Q: What does r2SCANh give for AgCuGeTe4Zn in I-4, no. 82?
A: The formation energy is -0.25 eV per atom.

Task: estimate the r2SCAN result for Al4Fe3Tc2 in P-3m1, no. 164.
Answer: formation energy -0.24 eV per atom

Task: estimate the vdW-DF3-opt2 result for AsNa2SSe2 in C2/m, no. 12.
Answer: formation energy -0.64 eV per atom

When Al2Y (Fd-3m) is measured, the formation enthalpy is -160.4 kJ/mol, or -0.5542 eV/atom (Calvet calorimetry).
Task: estimate the r2SCAN result for Al2Y in I41/amd, no. 141.
Answer: formation energy -0.46 eV per atom